DFT results

When ZnO (P63mc) is measured, the volume is 11.90 Å³/atom (298 K, diffraction). According to DFT (r2SCAN), BCT-zinc oxide has a mean atomic volume of 12.3 Å^3/atom.
According to PET-OMat-S (machine-learned potential), SiGe [Cm] has a mean atomic volume of 22.0 Å^3/atom.
Experiment gives Li3VO4 (Pmn21) at ambient pressure a volume of 10.65 Å³/atom (diffraction). At the DFT (PBEsol) level, β-lithium orthovanadate (external pressure of 12 GPa) shows a mean atomic volume of 8.8 Å^3/atom.
In the lab, unstrained Fe0.75Rh0.25 (alloy) shows a saturation moment per atom of 2.39 μB (0 K). According to DFT (PBEsol), Fe3Rh [Fm-3m] (on the lattice of Fe3Al) has a magnetization M of 2.16 Bohr magnetons per atom.
At the r2SCAN+rVV10 level, the lithium tantalum niobium oxide Li2TaNbO6 [R-3] shows a mean atomic volume of 10.5 Å^3/atom.
At the DFT (LDA) level, Sc4Se3Te3 [Cm] shows a D(E_F) of 0.153 states/eV per atom.
At the SevenNet-0 (machine-learned potential) level, CoAuSn8 [C222] shows a wavenumber of the lowest-lying optical phonon at the Brillouin zone centre (negative if imaginary) of 28.74 cm⁻¹.
According to PBE+D3(BJ), a sheet of Al4TeSe2S (+1.5% biaxial strain in its plane) has a calculated band gap of 1.79 eV.